[r2SCAN+SOC] VRh in Cmmm: ΔH_f = -0.44 eV/atom
[PBEsol] ErIr2Si2 in I4/mmm: ΔH_f = -1.09 eV/atom
[PBEsol] Lu2TiO5 in Cmcm: ΔH_f = -3.41 eV/atom
[MACE-MPA-0 (machine-learned potential)] Sr5CaHfO8 in Immm: ΔH_f = -3.09 eV/atom
[r2SCAN+D3(BJ)] Mo4ReS9Te in Cm: ΔH_f = -0.85 eV/atom
[MACE-MPA-0 (machine-learned potential)] Mg2Mo4NiRh5 in I4/mmm: ΔH_f = -0.23 eV/atom
[LDA] niobium tetrafluoride in I4/mmm, 2D sheet, number of layers: 1 (remark: doubtful: it includes the strain energy of another functional's geometry): ΔH_f = -3.04 eV/atom
[PET-OMat-S (machine-learned potential)] Sc3Ru2IrAl3 in P-62m: ΔH_f = -0.70 eV/atom
[PET-MAD-S 1.6+D3(BJ) (machine-learned potential)] AlInGa4SeS5 in Cm: ΔH_f = -0.82 eV/atom
[PET-OMat-S (machine-learned potential)] Mg2Pd3Zn4 in C2/m: ΔH_f = -0.48 eV/atom
[r2SCAN] ZrTaSi in P4/nmm: ΔH_f = -0.76 eV/atom
[SCAN] BaAl2O4 in Ama2 (remark: doubtful: it includes the strain energy of another functional's geometry): ΔH_f = -3.43 eV/atom; vs experiment: BaAl2O4 (P63): formation enthalpy -2324 kJ/mol (298 K, Kubaschewski's thermochemical tables)
[rVV10] SnGeBi4Te8 in P2/m: ΔH_f = -0.22 eV/atom
[vdW-DF] Cs3RbSn4Bi4 in Cm (remark: doubtful: it includes the strain energy of another functional's geometry): ΔH_f = -0.41 eV/atom
[PBEsol] Ti3Mn4Cr in Im-3m: ΔH_f = -0.25 eV/atom
[PBEsol] MgPtCuIn in F-43m: ΔH_f = -0.40 eV/atom
[LDA] Ca2MgPd2 in Immm (remark: doubtful: it includes the strain energy of another functional's geometry): ΔH_f = -0.66 eV/atom
[PET-OMat-S (machine-learned potential)] TaCo4Ga3 in I4/mmm: ΔH_f = -0.31 eV/atom
[PBEsol] La3NiIn3Ge2 in P-62m: ΔH_f = -0.68 eV/atom
[PBEsol] NpSb2 in Cmce: ΔH_f = -0.11 eV/atom
[HSE06] RbLi2InCl6 in R-3: ΔH_f = -1.73 eV/atom
[PBEsol] Sr2CuO2ClI in I4mm: ΔH_f = -2.02 eV/atom
[r2SCAN+SOC] Ca3RhCu in Pmmn: ΔH_f = -0.22 eV/atom
[PBEsol] Na2MgIrO4 in P2/m: ΔH_f = -1.62 eV/atom
[PBEsol] Sc3Zn2In in P4/mmm: ΔH_f = -0.43 eV/atom
[r2SCAN] AgGa2AsSe2 in I-4m2: ΔH_f = -0.49 eV/atom
[PBEsol] MgZn3O4 in Pmmm: ΔH_f = -1.74 eV/atom
[MACE-MPA-0 (machine-learned potential)] Sr4ZnIn3 in P4/mmm: ΔH_f = -0.37 eV/atom
[LDA] Fe6Ga2B in P-62m (remark: doubtful: it includes the strain energy of another functional's geometry): ΔH_f = -0.19 eV/atom
[r2SCAN] Ta6RhPt5 in Immm: ΔH_f = -0.67 eV/atom
[PBEsol] HoTlSe2 in R-3m: ΔH_f = -1.30 eV/atom
[rVV10] Ba6GaBiSb in P-6 (remark: doubtful: it includes the strain energy of another functional's geometry): ΔH_f = -0.65 eV/atom